Simulation summary

## HfZn8 [I4/mmm], neutral C interstitial, 27-atom cell
r2SCAN results
DOS within ~0.4 eV of EF: 0.303 states/eV per atom

## LaPdPb [P31m, no. 157], lead-site magnesium, 1 in 9
PBEsol results
energy of substitution: 0.43 eV

## LaY4 [R-3m, no. 166], neutral lanthanum vacancy, 35-atom cell, Y-rich
PBEsol results
energy of formation: 1.85 eV

## HfSn2S6 [C2/m], sheet, 1 layer
r²SCAN+D3(BJ) results
formation enthalpy: -0.91 eV per atom

## silver antimony sulfide (AgSbS2) [Pnma, no. 62], (100) slab, 12.3 Å film
HSEsol+SOC results
computed Eg (direct): 1.267 eV
measured: bulk AgSbS2 (miargyrite, monoclinic, Cc): band gap 1.72 eV (powder, diffuse reflectance spectroscopy)

## B2 TiCo [Pm-3m, no. 221], titanium-site lithium, 1 in 16
r²SCAN+rVV10 results
energy of substitution: 1.31 eV

## CdZn3S3Te [Cm]
PBEsol results
remark: doubtful: the gap is so narrow that the bands may be inverted
orientationally averaged effective hole mass (harmonic average): 0.434 m₀

## HfIr3B4 [P-3, no. 147], neutral iridium vacancy, 48-atom cell, from the pure elements
PET-OMat-S (machine-learned potential) results
energy of formation: 2.81 eV